Simulation summary

Calculations on the (11-20) surface of SnGe (R-3m) (8.8 Å film, hydrogen-capped) with BLYP (remark: doubtful: the gap is so narrow that the bands may be crossed or inverted) yield a calculated bandgap energy of 0.13 eV.

With GGA-PBE, we obtain for the (0001) surface of Cu3Sn intermetallic (P63/mmc) (8.5 Å thick layer) a calculated bandgap energy of 0.00 eV. Experiment gives bulk Cu3Sn (phase not stated) a band gap of 0 eV (a metal, no gap).

Calculations on the (100) surface of InGa2P2As (Imm2) (8.1 Å thick layer) with GGA-PBE yield a calculated bandgap energy of 1.25 eV.

Calculations on a (10-10) film of Ta2C (about 8 Å thick, with Nb for the outermost Ta) with r²SCAN yield a calculated bandgap energy of 0.00 eV.

With GGA-PBEsol, we obtain for the (010) surface of scandium niobium gallium antimonide ScNbGa2Sb2 (Amm2) (7.9 Å thick layer) a calculated bandgap energy of 0.00 eV.

With LDA, we obtain for ordered CdS0.5Te0.5 (Pmn21) (remark: doubtful: the gap is so narrow that the bands may be crossed or inverted) a calculated bandgap energy of 0.13 eV.

With r²SCAN+rVV10, we obtain for ordered HfS0.5Se0.5Te (Cm) a calculated bandgap energy of 0.00 eV.

With GGA-PBEsol, we obtain for ordered In0.5Ga0.5N (P-4m2) (remark: doubtful: the gap is so narrow that the bands may be crossed or inverted) a calculated bandgap energy of 0.14 eV. In the lab, In0.5Ga0.5N (alloy, wurtzite, P63mc) shows a band gap of 1.75 eV (film, 295 K, optical absorption).

Calculations on the (010) surface of Ti2VCN2 (Immm) (6.2 Å thick layer) with LDA yield a calculated bandgap energy of 0.00 eV.

Calculations on the (11-20) surface of NiAl2 intermetallic (P-3m1) (5.6 Å thick layer) with GGA-PBE yield a calculated bandgap energy of 0.00 eV.

Calculations on α-CsCl (Pm-3m) with revPBE yield a calculated bandgap energy of 5.52 eV. In experiments on it, the band gap is 8.1 eV.

With GGA-PBEsol, we obtain for the (11-20) surface of ordered Mg0.5Cd0.5S0.5Se0.5 (R3m) (4.2 Å thick layer) a calculated bandgap energy of 2.59 eV.

Calculations on the (010) surface of Zn2SSe (Cm) (9.7 Å film) with PBE0@PBE yield a calculated bandgap energy of 4.07 eV.

With PBE+D3(BJ), we obtain for the (11-20) surface of Al2NP (P3m1) (5.2 Å film) a calculated bandgap energy of 1.43 eV.

Calculations on the (100) surface of CoNiSi2 (Pmn21) (7.8 Å film) with GGA-PBEsol yield a calculated bandgap energy of 0.00 eV.

With GGA-PBE, we obtain for the (11-20) surface of In2CS (R3m) (3.8 Å thick layer) a calculated bandgap energy of 1.05 eV.

Calculations on the (110) surface of NaCl-type CsF (8.4 Å thick layer) with HSE06@PBE yield a calculated bandgap energy of 6.19 eV. Measurements on bulk CsF (Fm-3m) find a band gap of 10.0 eV.

Calculations on a nanosheet of ordered Cd0.5Zn0.5Cl2 (C2/m) (3-layer stack) with HSE06@PBE yield a calculated bandgap energy of 5.15 eV.

With GGA-PBE, we obtain for ordered In0.25Ga0.75N (P-43m) a calculated bandgap energy of 0.83 eV. When In0.25Ga0.75N (alloy, wurtzite, P63mc) is measured, the band gap is 2.71 eV (film, spectroscopic ellipsometry).

Calculations on the (11-20) surface of Ga2CS (R3m) (7.0 Å thick layer) with GGA-PBE yield a calculated bandgap energy of 1.00 eV.

With optB86b-vdW, we obtain for a nanosheet of 2H-WTe2 (P63/mmc) (2-layer stack) a calculated bandgap energy of 1.03 eV. In experiments on WTe2 (Pmn21), the band gap is 0.07 eV (nanostructure, 1 layer, micro-focus laser ARPES at 30-40 K).

With GGA-PBE, we obtain for the (001) surface of zirconium titanium carbide Zr2TiC3 (Immm) (9.7 Å thick layer) a calculated bandgap energy of 0.00 eV.

With AM05, we obtain for MgZnTe2 (P3m1) a calculated bandgap energy of 1.54 eV.

Calculations on the (111) surface of Si (H-capped slab of thickness 15.7 Å) with HSE06@PBE yield a calculated bandgap energy of 1.47 eV. In experiments on bulk Si (diamond, Fd-3m), the band gap is 1.17 eV.